Computed values

* ZrGeO4 [C2/m]: SevenNet-0 (machine-learned potential) mean atomic volume 13.5 Å3/atom [expt.: ZrGeO4 (I41/a): volume = 10.41 Å³/atom (diffraction)]
* MgSnF6 [Fm-3m]: LC-ωPBE calculated bandgap energy 13.48 eV
* ZnSiN2 [R3m]: DFT (LDA) (remark: without LO-TO splitting) maximum zone-center phonon frequency (no LO-TO splitting) 1024 cm⁻¹
* Cs2AgPbF6 [Fm-3m]: DFT-PBEsol Voigt-Reuss-Hill Poisson ratio ν_VRH 0.369, longitudinal sound speed in the polycrystalline material 3.490 km/s, speed of sound (shear waves, polycrystal) 1.590 km/s, Debye characteristic temperature from elastic data 198.8 K